1. cubic Ra2OsH6 (space group Fm-3m): r2SCAN with spin–orbit coupling bandgap (r2SCAN, SOC included) 2.02 eV
2. trigonal NaCaRhCl6 (space group P-31c): r2SCAN with spin–orbit coupling bandgap (r2SCAN, SOC included) 2.14 eV
3. monoclinic Mg5P8 (space group C2/m): r2SCAN with spin–orbit coupling bandgap (r2SCAN, SOC included) 0.85 eV
4. monoclinic RbTe3 (space group C2/m): r2SCAN with spin–orbit coupling bandgap (r2SCAN, SOC included) 0.00 eV
5. orthorhombic CaAgSb (space group Pnma): r2SCAN with spin–orbit coupling bandgap (r2SCAN, SOC included) 0.11 eV
6. tetragonal Tl5Te2Cl (space group I4/mcm): r2SCAN with spin–orbit coupling bandgap (r2SCAN, SOC included) 0.07 eV
7. orthorhombic (NO)(BrOF4) (space group Pnma): r2SCAN with spin–orbit coupling bandgap (r2SCAN, SOC included) 2.92 eV
8. monoclinic C23H28N2O5 (space group C2): r2SCAN with spin–orbit coupling bandgap (r2SCAN, SOC included) 3.98 eV
9. Mg5Te4Se (space group P3m1): r2SCAN with spin–orbit coupling bandgap (r2SCAN, SOC included) 2.23 eV
10. monoclinic Ga2Te2Se (space group Cc): r2SCAN with spin–orbit coupling bandgap (r2SCAN, SOC included) 1.31 eV [experiment: Ga2Te2Se (defect zincblende, vacancies without long-range order, F-43m): band gap = 1.27 eV (optical transmission and reflectance)]
11. rhombohedral FrK(ClO4)2 (space group R-3m): r2SCAN with spin–orbit coupling bandgap (r2SCAN, SOC included) 6.51 eV
12. orthorhombic Na4Ag2SbP (space group Amm2): r2SCAN with spin–orbit coupling bandgap (r2SCAN, SOC included) 0.89 eV
13. tetragonal Li3RuH7 (space group P42/mnm): r2SCAN with spin–orbit coupling bandgap (r2SCAN, SOC included) 2.74 eV
14. clinohedrite (CaZnSiO4·H2O): r2SCAN with spin–orbit coupling bandgap (r2SCAN, SOC included) 4.34 eV
15. trigonal Li2IrAgH6 (space group P-3m1): r2SCAN with spin–orbit coupling bandgap (r2SCAN, SOC included) 2.14 eV
16. monoclinic YAt2Br (space group C2/m): r2SCAN with spin–orbit coupling bandgap (r2SCAN, SOC included) 2.09 eV
17. orthorhombic CsSiB3O7 (space group Pna21): r2SCAN with spin–orbit coupling bandgap (r2SCAN, SOC included) 6.22 eV
18. Na2PtTeO6 (space group P-31c): r2SCAN with spin–orbit coupling bandgap (r2SCAN, SOC included) 2.58 eV
19. Bi2Sn3Te2S4 (space group R-3m): r2SCAN with spin–orbit coupling bandgap (r2SCAN, SOC included) 0.00 eV
20. monoclinic Rb2CaCeS4 (space group P2/m): r2SCAN with spin–orbit coupling bandgap (r2SCAN, SOC included) 1.06 eV
21. monoclinic Rb2Ag2SiS4 (space group C2/c): r2SCAN with spin–orbit coupling bandgap (r2SCAN, SOC included) 2.89 eV
22. tetragonal Sr11(CN2)2N6 (space group P42/mnm): r2SCAN with spin–orbit coupling bandgap (r2SCAN, SOC included) 0.87 eV
23. Rb2Ag2ZrS4 (space group C222): r2SCAN with spin–orbit coupling bandgap (r2SCAN, SOC included) 2.41 eV
24. triclinic C16H28Cl2N4PdS2 (space group P-1): r2SCAN with spin–orbit coupling bandgap (r2SCAN, SOC included) 3.03 eV